DFT results

crystal  space group  case  measured  method  volume [Å³/atom]
RuRhCdSn  F-43m, cubic  -  -  PBEsol  16.0
Ti2Ir3Al  P4/mmm, tetragonal  -  -  HSE06  14.3
alpha-tin(II) oxide  -  uniaxial [110] strain of -2%  unstrained SnO (P4/nmm): volume = 18.13 Å³/atom (296 K, diffraction)  optB88-vdW  19.0
Al3Ga  Pm-3m  -  -  PBEsol  16.4
PtPdCuSn  I-4m2, tetragonal  -  -  r2SCAN+SOC  15.4
Ti4Co7Ni  P2/m, monoclinic  -  -  r2SCAN  11.9
CuPbGeAs3  P1, triclinic  -  -  PBEsol  24.3
Ti2V2Pt  I4/mmm, tetragonal  -  -  LAK  15.4
ordered Mg0.5Zn0.5Zr  P4mm, tetragonal  -  -  r2SCAN  20.5
Lu3Zr  Pm-3m, cubic  -  -  r2SCAN  27.0
NbCu5  F-43m  at 6 GPa  -  PBEsol  12.1
Sc3Se2O2  C2/m  -  -  r2SCAN+D3(BJ)  16.3
CaRhP  P-6m2, hexagonal  -  -  PET-OMat-S (machine-learned potential)  19.8
chalcopyrite Ga0.5Al0.5N  -  -  -  PET-OMat-S (machine-learned potential)  11.2
Y2SSe2  Immm, orthorhombic  -  -  PBEsol  26.8
AgAu4Sn  F-43m, cubic  -  -  PBEsol  19.2